Calculated properties

At the DFT-PBEsol level, Sr6ZrO8 [Fm-3m, cubic] shows a static permittivity of 14.8.
According to DFT-PBEsol, Al3PAs2 [P3m1, trigonal] has a static permittivity of 11.2.
At the DFT-r2SCAN level, K2SnSe3 [P-1] shows a static permittivity of 7.9.
According to DFT-PBEsol, LiSnBr3 [P21/m, monoclinic] (shear strain of +3.38% between the [100] and [010] directions) (remark: doubtful) has a static permittivity of 14.4.
Experimentally, unstrained MgMoO4 (C2/m) has a static permittivity of 7.07 (ceramic, at microwave frequency). According to DFT-PBEsol, wolframite-type magnesium molybdate ((001) in-plane biaxial strain of -1.2%) has a static permittivity of 15.2.
At the DFT-r2SCAN level, CdZn2PBr3 [Pm, monoclinic] shows a static permittivity of 8.4.
As measured, BiTaO4 (phase not stated) has a static permittivity of 43.5 (ceramic, at microwave frequency). According to DFT-PBEsol, bismuth tantalate [Cmc21, orthorhombic] has a static permittivity of 108.4.
At the DFT-r2SCAN level, Na2AcYSe4 [P2/m] shows a static permittivity of 14.2.
In the lab, MgGeO3 (Pbca) shows a static permittivity of 6.8 (polycrystal, microwave dielectric measurement). At the DFT-PBEsol level, MgGeO3 [C2/m] shows a static permittivity of 8.6.
According to r2SCAN+D3(BJ)-ATM, SrCdH2O2F2 [Pm, monoclinic] has a static permittivity of 7.7.
According to DFT-r2SCAN, Na4AuIBrCl [P2/m, monoclinic] has a static permittivity of 7.2.
At the DFT-r2SCAN level, Sr4HfGe3O12 [P-1, triclinic] shows a static permittivity of 24.4.
According to DFT-PBEsol, Na2Al2P2S [C2/m, monoclinic] has a static permittivity of 13.7.
According to DFT-PBEsol, K3Ag3Bi2 [R-3m, rhombohedral] (remark: doubtful) has a static permittivity of 16.4.
At the DFT-r2SCAN level, ordered Ba0.5Sr0.5PtO3 [Amm2, orthorhombic] (at the lattice parameters of BaCaPt2O6) (remark: doubtful) shows a static permittivity of 12.3.
At the DFT (LDA) level, Li2ZnBr2Cl2 [Cmm2, orthorhombic] shows a static permittivity of 5.0.